{"formula": "La₂SnBr₂", "sg": "R-3m, No. 166", "case": "under biaxial strain of +2% in the (0001) plane", "xc": "rVV10", "mean atomic volume [Å^3/atom]": 36.6}
{"formula": "Ti₄NbW₃Cu₄", "sg": "P-1, No. 2", "case": "pressure: 5 GPa", "xc": "HSE12s", "mean atomic volume [Å^3/atom]": 14.5}
{"formula": "SnSc₂Se₂Te₂", "sg": "C2, No. 5", "case": "ordered variant in Imm2", "xc": "DFT-HSE06", "mean atomic volume [Å^3/atom]": 28.2}
{"formula": "L12 TiIr₃", "sg": "Pm-3m, No. 221", "case": "pressure: 2 GPa", "measured": "TiIr3 (Pm-3m) at ambient pressure: volume = 14.21 Å³/atom (diffraction)", "xc": "DFT-PBEsol", "mean atomic volume [Å^3/atom]": 14.0}
{"formula": "LiSc₂BiO₆", "sg": "R3, No. 146", "case": "under biaxial strain of -0.75% in the (0001) plane", "xc": "r²SCAN+rVV10+SOC", "mean atomic volume [Å^3/atom]": 11.7}
{"formula": "NiAgIr₆", "sg": "P4/mmm, No. 123", "xc": "optB88-vdW", "mean atomic volume [Å^3/atom]": 14.6}
{"formula": "chalcopyrite lithium aluminum telluride", "xc": "MACE-MPA-0+D3(BJ) (machine-learned potential)", "mean atomic volume [Å^3/atom]": 28.9}
{"formula": "Zr₆CrSb₂", "sg": "P-62m, No. 189", "case": "ε_[1-100] = -1.5%, uniaxial", "xc": "DFT-PBEsol", "mean atomic volume [Å^3/atom]": 20.7}
{"formula": "PbZnSSe", "sg": "R3m, No. 160", "case": "pressure: 0.5 GPa", "xc": "r²SCAN+rVV10", "mean atomic volume [Å^3/atom]": 26.9}
{"formula": "Hf5C4N", "sg": "R-3m", "xc": "SevenNet-0 (machine-learned potential)", "mean atomic volume [Å^3/atom]": 12.4}
{"formula": "AgFe2SbTe4", "sg": "Aem2", "case": "-1.2% biaxial strain in the (001) plane", "xc": "DFT-r2SCAN", "remark": "doubtful: it relaxed to a cell whose proportions differ from the given one's by over 8%", "mean atomic volume [Å^3/atom]": 31.5}
{"formula": "NiAgAu₂In₂", "sg": "P3m1, No. 156", "xc": "rMS-RPBEl", "mean atomic volume [Å^3/atom]": 17.6}
{"formula": "Ca₄Zr₃O₁₀", "sg": "I4/mmm, No. 139", "xc": "DFT-HSE06", "mean atomic volume [Å^3/atom]": 14.0}
{"formula": "Mo₃SSe₅", "sg": "Cm, No. 8", "case": "under biaxial strain of -0.75% in the (001) plane", "xc": "rev-vdW-DF2", "mean atomic volume [Å^3/atom]": 19.8}
{"formula": "C₁₀H₆As₄O₄", "sg": "Fmmm, No. 69", "xc": "SCAN+rVV10", "mean atomic volume [Å^3/atom]": 14.1}
{"formula": "Hf₃NbC₂Si₂", "sg": "P-3m1, No. 164", "case": "P-3m1 chemical order, 17% hetero-pairs", "xc": "DFT-r2SCAN", "mean atomic volume [Å^3/atom]": 15.0}